DFT results

With SevenNet-0 (machine-learned potential), we obtain for tetragonal MoRh6Sn (#123) (-2% biaxial strain in the (001) plane) a V/N of 15 A^3/atom.
Calculations on Co5SnAs2 (Immm) with hybrid DFT (HSE06) (remark: doubtful) yield a V/N of 14 A^3/atom.
Calculations on rhombohedral cobalt (#166) with BEEF-vdW yield a V/N of 11 A^3/atom. Measurements on Co (Fm-3m) find a volume of 11.13 Å³/atom (291 K, diffraction).
With hybrid DFT (HSE06), we obtain for Ru2Pt7 (P-31m) a V/N of 15 A^3/atom.
With hybrid DFT (HSE06), we obtain for CuAlTiSe4 (I-4) a V/N of 24 A^3/atom.
With PET-OMat-S (machine-learned potential), we obtain for ZrIr2Co (P4/mmm) (-3.6% biaxial strain in the (100) plane) a V/N of 14 A^3/atom.
With rev-vdW-DF2, we obtain for monoclinic TCNE (#14) (at 2 GPa) a V/N of 13 A^3/atom.
With DFT-PBEsol, we obtain for ZrGe5As8 (I-4) a V/N of 22 A^3/atom.
With DFT (r2SCAN), we obtain for monoclinic AlGaN4Y2 (#12) (+1% uniaxial strain along [010]) a V/N of 12 A^3/atom.
With r2SCAN+D3(BJ)-ATM, we obtain for BaSr3Pt4Te4 (C2/m) a V/N of 27 A^3/atom.
With PET-MAD-S 1.6 (machine-learned potential), we obtain for trigonal Hg3S2Se2Zn (#156) (+1% uniaxial strain along [1-100]) a V/N of 26 A^3/atom.
With DFT (r2SCAN), we obtain for Au2GaSb2 (Cmc21) a V/N of 24 A^3/atom.